DFT results

P substituting for Te (site 2 of 2) in Ge8SSe5Te2 (Pm) (1 in 4) was studied in r2SCAN+rVV10, where its lattice parameter a equals 9.062 Å, its b equals 3.818 Å, its c lattice constant equals 11.89 Å, its average bond length at the dopant site (3 nearest neighbors) equals 2.402 Å and its relative variation of the volume per atom equals -3.111 %.
Within r2SCAN meta-GGA, Si4GeSn3 (P3m1) is found to have a lattice parameter a of 4.150 Å and a c lattice constant of 13.76 Å.
Br substituting for Se (4-fold site) in BaScCuSe3 (Cmcm) (1 in 18) was studied in r2SCAN meta-GGA, where its lattice parameter a equals 4.065 Å, its b equals 14.00 Å, its c lattice constant equals 10.27 Å, its average bond length at the dopant site (4 nearest neighbors) equals 2.849 Å and its relative variation of the volume per atom equals 0.860 %.
L12 MnPt3 (Pm-3m) was studied in DFT (PBEsol), where its lattice parameter a equals 3.872 Å, its ρ_calc equals 18.32 g/cc, its mean nearest-neighbor separation equals 2.738 Å and its mean separation ⟨d⟩ between manganese and its 12 closest neighbors equals 2.738 Å. In the lab, it shows a = 3.9 Å (cP4).
A substitutional Bi impurity at the Sn site (BiSn) (site 2 of 2) in Sr9Sn3O2 (P-3m1) (1/6 substitution) was studied in r2SCAN meta-GGA, where its lattice parameter a equals 7.387 Å, its c lattice constant equals 9.065 Å, its average bond length at the dopant site (12 nearest neighbors) equals 3.727 Å and its relative variation of the volume per atom equals 0.121 %.
Within r2SCAN meta-GGA, Ga substituting for B in Sc2Rh5B2Si (P4/mbm) (1 in 8) is found to have a lattice parameter a of 9.130 Å, a c lattice constant of 3.159 Å, an average bond length at the dopant site (6 nearest neighbors) of 2.400 Å and a relative variation of the volume per atom of 2.272 %.
Within r2SCAN meta-GGA, K2YScTe4 (P2/m) is found to have a lattice parameter a of 7.626 Å, a b of 4.401 Å and a c lattice constant of 8.537 Å.
Within r2SCAN meta-GGA, a substitutional Se impurity at the O site (Se_O) (1-fold site) in shcherbinaite (V2O5) (1/20 substitution) is found to have a lattice parameter a of 3.529 Å, a b of 11.46 Å, a c lattice constant of 4.948 Å, a mean nearest-neighbor distance dNN of the dopant site of 2.124 Å and a relative variation of the volume per atom of 12.16 %.
Within r2SCAN meta-GGA, a substitutional Cd impurity at the Ga site (CdGa) in Zr2GaC (R-3m) (doped with 14.3% cadmium) is found to have a lattice parameter a of 3.334 Å, a c lattice constant of 21.28 Å, an average bond length at the dopant site (12 nearest neighbors) of 3.172 Å and a relative variation of the volume per atom of 1.240 %.
Within HSE06 hybrid DFT, Rb2KRhCl6 (P-3m1) is found to have a lattice parameter a of 7.193 Å, a c lattice constant of 7.632 Å, a ρ_calc of 2.552 g/cc, a mean nearest-neighbor separation of 2.620 Å and a shortest interatomic distance of 2.355 Å.
A substitutional Cu impurity at the Ni site (CuNi) (site 1 of 5) in MoNi14Ga (P4/mmm) (1/28 substitution) was studied in r2SCAN meta-GGA, where its lattice parameter a equals 4.993 Å, its c lattice constant equals 7.022 Å, its average bond length at the dopant site (12 nearest neighbors) equals 2.490 Å and its relative variation of the volume per atom equals 0.124 %.
Ge2VF8 (C2/m) was studied in rVV10, where its lattice parameter a equals 13.28 Å, its b equals 5.371 Å and its c lattice constant equals 4.789 Å.
Mg2Pd3Pb (C2/m) was studied in r2SCAN meta-GGA, where its lattice parameter a equals 7.945 Å, its b equals 4.569 Å, its c lattice constant equals 5.641 Å, its ρ_calc equals 9.328 g/cc, its mean nearest-neighbor separation equals 2.731 Å and its mean separation ⟨d⟩ between lead and its 8 closest neighbors equals 2.837 Å.
Within r2SCAN meta-GGA, a substitutional Hf impurity at the Nb site (HfNb) (14-fold site) in Ti2Nb5Mo (I4/mmm) (1/20 substitution) is found to have a lattice parameter a of 4.625 Å, a c lattice constant of 13.12 Å, an average bond length at the dopant site (14 nearest neighbors) of 3.060 Å and a relative variation of the volume per atom of 0.676 %.
Within r2SCAN meta-GGA, B substituting for Ga (site 2 of 3) in Ga3Al3As2Sb4 (P3m1) (1 in 12) is found to have a lattice parameter a of 4.211 Å, a c lattice constant of 20.84 Å, an average bond length at the dopant site (4 nearest neighbors) of 2.324 Å and a relative variation of the volume per atom of -1.897 %.
Within r2SCAN meta-GGA, a substitutional Mo impurity at the Cr site (MoCr) in CrRh7 (Fm-3m) (1/4 substitution) is found to have a lattice parameter a of 7.602 Å, an average bond length at the dopant site (12 nearest neighbors) of 2.681 Å and a relative variation of the volume per atom of 0.480 %.
Ni substituting for Ir (site 3 of 3) in RuIr3 (C2/m) (1 in 24) was studied in r2SCAN meta-GGA, where its lattice parameter a equals 5.402 Å, its b equals 5.398 Å, its c lattice constant equals 8.104 Å, its average bond length at the dopant site (12 nearest neighbors) equals 2.690 Å and its relative variation of the volume per atom equals -0.642 %.
alpha-MoO3 was studied in rVV10, where its lattice parameter a equals 14.10 Å, its b equals 3.716 Å and its c lattice constant equals 3.944 Å. Experimentally, it has a = 13.86, b = 3.697, c = 3.962 Å (diffraction, on the paper's own axes).
CoPdP (P4/nmm) was studied in r2SCAN meta-GGA, where its lattice parameter a equals 3.585 Å and its c lattice constant equals 5.798 Å.
Na2LiTlCl6 (R3) was studied in HSE06 hybrid DFT, where its lattice parameter a equals 6.707 Å and its c lattice constant equals 20.33 Å.
Within r2SCAN+rVV10, a substitutional Re impurity at the In site (ReIn) (site 2 of 2) in γ-InSe (1/14 substitution) is found to have a lattice parameter a of 4.002 Å, an average bond length at the dopant site (4 nearest neighbors) of 2.453 Å and a relative variation of the volume per atom of -1.033 %.
Within r2SCAN meta-GGA, ThCuAsO (P4/nmm) is found to have a lattice parameter a of 3.965 Å and a c lattice constant of 8.465 Å. Measurements on it find a = 3.961 Å.
Within r2SCAN meta-GGA, a substitutional Si impurity at the Sb site (SiSb) in PdPtSb2 (P-3m1) (1/18 substitution) is found to have a lattice parameter a of 4.094 Å, a c lattice constant of 5.657 Å, an average bond length at the dopant site (6 nearest neighbors) of 2.458 Å and a relative variation of the volume per atom of -1.214 %.
Within r2SCAN meta-GGA, a substitutional Zn impurity at the Cu site (ZnCu) (site 2 of 4) in Ag3Cu4 (I4mm) (doped with 5% zinc) is found to have a lattice parameter a of 2.814 Å, a c lattice constant of 24.88 Å, an average bond length at the dopant site (13 nearest neighbors) of 2.701 Å and a relative variation of the volume per atom of 0.419 %.